{"compound": "tetragonal CdAs2", "space_group": "I4_122", "system": "+1.6% biaxial strain in the (100) plane, other dimensions held", "method": "DFT-PBEsol", "E_strain [meV atom⁻¹]": 3.837, "avg. in-plane stress (+ = tension) [GPa]": 1.611}
{"compound": "rhombohedral Cu3K2RbP2", "space_group": "R-3m", "system": "+2.25% uniaxial strain along [11-20], other dimensions held", "method": "DFT (LDA)", "remark": "doubtful", "mh* (harmonic average over directions) [m₀]": 0.869}
{"compound": "monoclinic BiO2", "space_group": "C2/c", "measured": "volume 13.98 Å³/atom (diffraction)", "method": "DFT (LDA)", "V/N [Å^3/atom]": 14.0}
{"compound": "B2 SrO", "measured": "SrO (Fm-3m): electron mass 0.77 m_e (polaron, Hall mobility)", "method": "SCAN", "electron effective mass m* [m₀]": 0.52}
{"compound": "tetragonal Sn3Au4La", "space_group": "P4/mmm", "method": "DFT-r2SCAN", "N(E) within ~0.2 eV of EF [states/eV per atom]": 0.397}
{"compound": "tetragonal W2Ni2Si3Ge", "space_group": "P4mm", "method": "DFT-r2SCAN", "N(E) within ~0.2 eV of EF [states/eV per atom]": 0.681}
{"compound": "tetragonal Al4Fe5Cr", "space_group": "P4/mmm", "method": "MN15-L", "remark": "doubtful", "N(E) within ~0.2 eV of EF [states/eV per atom]": 1.177, "spin polarisation in the vicinity of the Fermi level [%]": -71.97, "maximum spin magnetic moment on a single atom [μ_B]": 2.900}
{"compound": "InGa3AlSb5", "space_group": "Cm", "system": "+3% uniaxial strain along [1-100], other dimensions held", "method": "DFT-PBEsol", "calculated energy gap [eV]": 0.00}